Computed values

compound, symmetry, measured, functional, remark, result
LaMoO3, "Pnma, no. 62", -, r2SCAN+U, without scattering by spins, "lattice thermal conductivity along the a axis at 300 K from the Boltzmann transport equation with r2SCAN+U 5.25 W/(m K); lattice thermal conductivity along the b axis at 300 K (BTE, r2SCAN+U) 4.99 W/(m K); c-axis lattice thermal conductivity at 300 K from the Boltzmann transport equation with r2SCAN+U 5.37 W/(m K); lattice thermal conductivity along the most conductive direction at 300 K (BTE, r2SCAN+U) 5.37 W/(m K); average κL at 300 K without isotope scattering (r2SCAN+U, phonon BTE) 5.25 W/(m K)"
Rh2TeO6, "Pnnm, no. 58", -, r2SCAN+U, -, "lattice thermal conductivity along the a axis at 300 K from the Boltzmann transport equation with r2SCAN+U 27.15 W/(m K); lattice thermal conductivity along the b axis at 300 K (BTE, r2SCAN+U) 31.92 W/(m K); c-axis lattice thermal conductivity at 300 K from the Boltzmann transport equation with r2SCAN+U 40.44 W/(m K); lattice thermal conductivity along the most conductive direction at 300 K (BTE, r2SCAN+U) 40.44 W/(m K); thermal-conductivity-weighted median phonon mean free path Λ50 at 300 K (Boltzmann transport, r2SCAN with Hubbard U) 87.0 nm; average κL at 300 K without isotope scattering (r2SCAN+U, phonon BTE) 33.74 W/(m K)"
MoSi2O6, "C2/c, no. 15", -, r2SCAN+U, without scattering by spins, "lattice thermal conductivity along the a axis at 300 K from the Boltzmann transport equation with r2SCAN+U 4.38 W/(m K); lattice thermal conductivity along the b axis at 300 K (BTE, r2SCAN+U) 3.43 W/(m K); c-axis lattice thermal conductivity at 300 K from the Boltzmann transport equation with r2SCAN+U 6.33 W/(m K); lattice thermal conductivity along the most conductive direction at 300 K (BTE, r2SCAN+U) 6.42 W/(m K); average κL at 300 K without isotope scattering (r2SCAN+U, phonon BTE) 4.76 W/(m K)"
triclinic NiV2O6, -, -, r2SCAN+U, without scattering by spins, "lattice thermal conductivity along the a axis at 300 K from the Boltzmann transport equation with r2SCAN+U 6.27 W/(m K); lattice thermal conductivity along the b axis at 300 K (BTE, r2SCAN+U) 5.48 W/(m K); c-axis lattice thermal conductivity at 300 K from the Boltzmann transport equation with r2SCAN+U 5.91 W/(m K); lattice thermal conductivity along the most conductive direction at 300 K (BTE, r2SCAN+U) 6.86 W/(m K); average κL at 300 K without isotope scattering (r2SCAN+U, phonon BTE) 5.84 W/(m K)"
CaNi(CO3)2, "R-3, no. 148", -, r2SCAN+U, without scattering by spins, "lattice thermal conductivity along the a axis at 300 K from the Boltzmann transport equation with r2SCAN+U 7.35 W/(m K); lattice thermal conductivity along the b axis at 300 K (BTE, r2SCAN+U) 7.35 W/(m K); c-axis lattice thermal conductivity at 300 K from the Boltzmann transport equation with r2SCAN+U 6.05 W/(m K); lattice thermal conductivity along the most conductive direction at 300 K (BTE, r2SCAN+U) 7.35 W/(m K); average κL at 300 K without isotope scattering (r2SCAN+U, phonon BTE) 6.96 W/(m K)"
Li4PbMnO6, C2, -, r2SCAN+U, without scattering by spins, "lattice thermal conductivity along the a axis at 300 K from the Boltzmann transport equation with r2SCAN+U 2.81 W/(m K); lattice thermal conductivity along the b axis at 300 K (BTE, r2SCAN+U) 2.37 W/(m K); c-axis lattice thermal conductivity at 300 K from the Boltzmann transport equation with r2SCAN+U 2.64 W/(m K); lattice thermal conductivity along the most conductive direction at 300 K (BTE, r2SCAN+U) 3.02 W/(m K); average κL at 300 K without isotope scattering (r2SCAN+U, phonon BTE) 2.52 W/(m K)"
SrCaCu(PO4)2, "P-1, no. 2", -, r2SCAN+U, without scattering by spins, "lattice thermal conductivity along the a axis at 300 K from the Boltzmann transport equation with r2SCAN+U 2.34 W/(m K); lattice thermal conductivity along the b axis at 300 K (BTE, r2SCAN+U) 2.38 W/(m K); c-axis lattice thermal conductivity at 300 K from the Boltzmann transport equation with r2SCAN+U 2.45 W/(m K); lattice thermal conductivity along the most conductive direction at 300 K (BTE, r2SCAN+U) 3.01 W/(m K); average κL at 300 K without isotope scattering (r2SCAN+U, phonon BTE) 2.49 W/(m K)"
GdMoO4Cl, "C2/m, no. 12", -, r2SCAN+U, without scattering by spins, "lattice thermal conductivity along the a axis at 300 K from the Boltzmann transport equation with r2SCAN+U 1.87 W/(m K); lattice thermal conductivity along the b axis at 300 K (BTE, r2SCAN+U) 1.72 W/(m K); c-axis lattice thermal conductivity at 300 K from the Boltzmann transport equation with r2SCAN+U 2.07 W/(m K); lattice thermal conductivity along the most conductive direction at 300 K (BTE, r2SCAN+U) 2.25 W/(m K); average κL at 300 K without isotope scattering (r2SCAN+U, phonon BTE) 1.93 W/(m K)"
double perovskite Sr2CoTeO6, -, -, r2SCAN+U, without scattering by spins, "lattice thermal conductivity along the a axis at 300 K from the Boltzmann transport equation with r2SCAN+U 2.79 W/(m K); lattice thermal conductivity along the b axis at 300 K (BTE, r2SCAN+U) 2.68 W/(m K); c-axis lattice thermal conductivity at 300 K from the Boltzmann transport equation with r2SCAN+U 2.66 W/(m K); lattice thermal conductivity along the most conductive direction at 300 K (BTE, r2SCAN+U) 2.81 W/(m K); average κL at 300 K without isotope scattering (r2SCAN+U, phonon BTE) 2.65 W/(m K)"
BaCu3O4, "Cmmm, no. 65", -, r2SCAN+U, without scattering by spins, "lattice thermal conductivity along the a axis at 300 K from the Boltzmann transport equation with r2SCAN+U 7.05 W/(m K); lattice thermal conductivity along the b axis at 300 K (BTE, r2SCAN+U) 6.73 W/(m K); c-axis lattice thermal conductivity at 300 K from the Boltzmann transport equation with r2SCAN+U 2.82 W/(m K); lattice thermal conductivity along the most conductive direction at 300 K (BTE, r2SCAN+U) 7.05 W/(m K); average κL at 300 K without isotope scattering (r2SCAN+U, phonon BTE) 5.57 W/(m K)"
NdFe3(BO3)4, R32, -, r2SCAN+U, without scattering by spins, "lattice thermal conductivity along the a axis at 300 K from the Boltzmann transport equation with r2SCAN+U 3.53 W/(m K); lattice thermal conductivity along the b axis at 300 K (BTE, r2SCAN+U) 3.53 W/(m K); c-axis lattice thermal conductivity at 300 K from the Boltzmann transport equation with r2SCAN+U 4.11 W/(m K); lattice thermal conductivity along the most conductive direction at 300 K (BTE, r2SCAN+U) 4.11 W/(m K); average κL at 300 K without isotope scattering (r2SCAN+U, phonon BTE) 3.77 W/(m K)"
β-CrO(OH), "Pmn21, no. 31", -, r2SCAN+U, without scattering by spins, "lattice thermal conductivity along the a axis at 300 K from the Boltzmann transport equation with r2SCAN+U 63.63 W/(m K); lattice thermal conductivity along the b axis at 300 K (BTE, r2SCAN+U) 40.38 W/(m K); c-axis lattice thermal conductivity at 300 K from the Boltzmann transport equation with r2SCAN+U 49.10 W/(m K); lattice thermal conductivity along the most conductive direction at 300 K (BTE, r2SCAN+U) 63.63 W/(m K); average κL at 300 K without isotope scattering (r2SCAN+U, phonon BTE) 51.88 W/(m K)"
Ni9O10, "P-1, no. 2", -, r2SCAN+U, without scattering by spins, "lattice thermal conductivity along the a axis at 300 K from the Boltzmann transport equation with r2SCAN+U 12.89 W/(m K); lattice thermal conductivity along the b axis at 300 K (BTE, r2SCAN+U) 13.37 W/(m K); c-axis lattice thermal conductivity at 300 K from the Boltzmann transport equation with r2SCAN+U 10.61 W/(m K); lattice thermal conductivity along the most conductive direction at 300 K (BTE, r2SCAN+U) 13.40 W/(m K); average κL at 300 K without isotope scattering (r2SCAN+U, phonon BTE) 12.42 W/(m K)"
spinel MgCo2O4, -, -, r2SCAN+U, -, "lattice thermal conductivity along the a axis at 300 K from the Boltzmann transport equation with r2SCAN+U 68.74 W/(m K); lattice thermal conductivity along the b axis at 300 K (BTE, r2SCAN+U) 68.74 W/(m K); c-axis lattice thermal conductivity at 300 K from the Boltzmann transport equation with r2SCAN+U 68.74 W/(m K); lattice thermal conductivity along the most conductive direction at 300 K (BTE, r2SCAN+U) 68.74 W/(m K); thermal-conductivity-weighted median phonon mean free path Λ50 at 300 K (Boltzmann transport, r2SCAN with Hubbard U) 217.3 nm; average κL at 300 K without isotope scattering (r2SCAN+U, phonon BTE) 69.62 W/(m K)"
CrTaO4, C2/m, -, r2SCAN+U, without scattering by spins, "lattice thermal conductivity along the a axis at 300 K from the Boltzmann transport equation with r2SCAN+U 19.37 W/(m K); lattice thermal conductivity along the b axis at 300 K (BTE, r2SCAN+U) 33.02 W/(m K); c-axis lattice thermal conductivity at 300 K from the Boltzmann transport equation with r2SCAN+U 19.78 W/(m K); lattice thermal conductivity along the most conductive direction at 300 K (BTE, r2SCAN+U) 33.02 W/(m K); average κL at 300 K without isotope scattering (r2SCAN+U, phonon BTE) 23.91 W/(m K)"
Mn3O4, I41/amd, "thermal conductivity 7.23 W/(m K) (ceramic, 310.9 K, bulk density 4.21 g/cm3), thermal conductivity 7.23 W/(m K) (ceramic, 310.9 K, bulk density 4.21 g/cm3, not fully dense)", r2SCAN+U, without scattering by spins, "lattice thermal conductivity along the a axis at 300 K from the Boltzmann transport equation with r2SCAN+U 15.66 W/(m K); lattice thermal conductivity along the b axis at 300 K (BTE, r2SCAN+U) 15.66 W/(m K); c-axis lattice thermal conductivity at 300 K from the Boltzmann transport equation with r2SCAN+U 8.43 W/(m K); lattice thermal conductivity along the most conductive direction at 300 K (BTE, r2SCAN+U) 15.66 W/(m K); average κL at 300 K without isotope scattering (r2SCAN+U, phonon BTE) 13.26 W/(m K)"
CuCd2(PO4)2, "P-1, no. 2", -, r2SCAN+U, without scattering by spins, "lattice thermal conductivity along the a axis at 300 K from the Boltzmann transport equation with r2SCAN+U 3.98 W/(m K); lattice thermal conductivity along the b axis at 300 K (BTE, r2SCAN+U) 4.05 W/(m K); c-axis lattice thermal conductivity at 300 K from the Boltzmann transport equation with r2SCAN+U 3.80 W/(m K); lattice thermal conductivity along the most conductive direction at 300 K (BTE, r2SCAN+U) 4.41 W/(m K); average κL at 300 K without isotope scattering (r2SCAN+U, phonon BTE) 3.91 W/(m K)"
Sr2Ni(SeO3)3, "P-1, no. 2", -, r2SCAN+U, without scattering by spins, "lattice thermal conductivity along the a axis at 300 K from the Boltzmann transport equation with r2SCAN+U 1.19 W/(m K); lattice thermal conductivity along the b axis at 300 K (BTE, r2SCAN+U) 1.13 W/(m K); c-axis lattice thermal conductivity at 300 K from the Boltzmann transport equation with r2SCAN+U 1.39 W/(m K); lattice thermal conductivity along the most conductive direction at 300 K (BTE, r2SCAN+U) 1.39 W/(m K); average κL at 300 K without isotope scattering (r2SCAN+U, phonon BTE) 1.23 W/(m K)"
Ca3MnO4, "C2/m, no. 12", -, r2SCAN+U, without scattering by spins, "lattice thermal conductivity along the a axis at 300 K from the Boltzmann transport equation with r2SCAN+U 4.93 W/(m K); lattice thermal conductivity along the b axis at 300 K (BTE, r2SCAN+U) 6.45 W/(m K); c-axis lattice thermal conductivity at 300 K from the Boltzmann transport equation with r2SCAN+U 4.68 W/(m K); lattice thermal conductivity along the most conductive direction at 300 K (BTE, r2SCAN+U) 6.45 W/(m K); average κL at 300 K without isotope scattering (r2SCAN+U, phonon BTE) 5.39 W/(m K)"
FeO, C2/c, "FeO (Fm-3m): thermal conductivity 2.3 W/(m K) (polycrystal, 298 K, laser flash); FeO (wustite, Fm-3m): thermal conductivity 10 W/(m K) (296 K)", r2SCAN+U, without scattering by spins, "lattice thermal conductivity along the a axis at 300 K from the Boltzmann transport equation with r2SCAN+U 9.83 W/(m K); lattice thermal conductivity along the b axis at 300 K (BTE, r2SCAN+U) 10.52 W/(m K); c-axis lattice thermal conductivity at 300 K from the Boltzmann transport equation with r2SCAN+U 8.29 W/(m K); lattice thermal conductivity along the most conductive direction at 300 K (BTE, r2SCAN+U) 10.94 W/(m K); average κL at 300 K without isotope scattering (r2SCAN+U, phonon BTE) 9.87 W/(m K)"
ZnFeF4, "Cmmm, no. 65", -, r2SCAN+U, without scattering by spins, "lattice thermal conductivity along the a axis at 300 K from the Boltzmann transport equation with r2SCAN+U 6.26 W/(m K); lattice thermal conductivity along the b axis at 300 K (BTE, r2SCAN+U) 6.05 W/(m K); c-axis lattice thermal conductivity at 300 K from the Boltzmann transport equation with r2SCAN+U 8.61 W/(m K); lattice thermal conductivity along the most conductive direction at 300 K (BTE, r2SCAN+U) 8.61 W/(m K); average κL at 300 K without isotope scattering (r2SCAN+U, phonon BTE) 7.01 W/(m K)"
InCr(BO3)2, R-3, -, r2SCAN+U, without scattering by spins, "lattice thermal conductivity along the a axis at 300 K from the Boltzmann transport equation with r2SCAN+U 22.32 W/(m K); lattice thermal conductivity along the b axis at 300 K (BTE, r2SCAN+U) 22.32 W/(m K); c-axis lattice thermal conductivity at 300 K from the Boltzmann transport equation with r2SCAN+U 18.60 W/(m K); lattice thermal conductivity along the most conductive direction at 300 K (BTE, r2SCAN+U) 22.32 W/(m K); average κL at 300 K without isotope scattering (r2SCAN+U, phonon BTE) 21.27 W/(m K)"
NdMnO4, I41/amd, -, r2SCAN+U, without scattering by spins, "lattice thermal conductivity along the a axis at 300 K from the Boltzmann transport equation with r2SCAN+U 8.46 W/(m K); lattice thermal conductivity along the b axis at 300 K (BTE, r2SCAN+U) 8.46 W/(m K); c-axis lattice thermal conductivity at 300 K from the Boltzmann transport equation with r2SCAN+U 11.53 W/(m K); lattice thermal conductivity along the most conductive direction at 300 K (BTE, r2SCAN+U) 11.53 W/(m K); average κL at 300 K without isotope scattering (r2SCAN+U, phonon BTE) 9.55 W/(m K)"
BeFe2O4, "Pnma, no. 62", -, r2SCAN+U, without scattering by spins, "lattice thermal conductivity along the a axis at 300 K from the Boltzmann transport equation with r2SCAN+U 8.14 W/(m K); lattice thermal conductivity along the b axis at 300 K (BTE, r2SCAN+U) 11.42 W/(m K); c-axis lattice thermal conductivity at 300 K from the Boltzmann transport equation with r2SCAN+U 12.58 W/(m K); lattice thermal conductivity along the most conductive direction at 300 K (BTE, r2SCAN+U) 12.58 W/(m K); average κL at 300 K without isotope scattering (r2SCAN+U, phonon BTE) 10.77 W/(m K)"